Simulation summary

compound; space group; system; method; result; measured
V₂MoS₄Se₂; P-6m2; -; r²SCAN+rVV10; "density 4.646 g/cm³; mean distance to the nearest neighbour 2.419 Å; lattice constant a 3.223 Å; lattice constant c 19.23 Å; mean distance from the V site to its 6 nearest neighbours 2.371 Å"; -
CdPO₂F; P2₁/m; -; HSE06+D3; calculated band gap 2.9 eV; -
CoCrH₆; R-3; -; r2SCAN meta-GGA; "largest spin moment on one atom 3.107 μB; median energy of the optical transitions 2.911 eV"; -
C4H8N2OS; P21/c; at 2 GPa; PET-OMAD-S+D3(BJ) (machine-learned potential); volume 8 Å³/atom; C4H8N2OS (P21/c) at ambient pressure: volume = 10.29 Å³/atom (298 K, diffraction)
Nb₄Pd₃; P6/mmm; -; DFT (PBEsol); "density of states within about 0.2 eV of the Fermi level 0.864 states/eV per atom; shear modulus (Hill average) 108.2 GPa; Young's modulus (Hill average) 277.8 GPa; elastic constant C11 392.7 GPa; elastic constant C12 131.9 GPa; elastic constant C13 118.4 GPa"; -
Hg₃Zn₃Se₄Te₂; P3m1; uniaxial strain ∥ [0001]: -3%; HSE06 hybrid DFT; calculated band gap 0.6 eV; -
ordered LaTa₀.₅Nb₀.₅O₄; C2; -2.25% biaxial (100) strain at constant perpendicular cell length; DFT (PBEsol); "energy relative to the unstrained cell 14.11 meV/atom; mean in-plane stress, positive in tension -7.792 GPa"; -
SrAuAs; P-6m2; under biaxial strain of +2.4% in the (0001) plane; v2-sregTM; density of states within about 0.2 eV of the Fermi level 0.040 states/eV per atom; -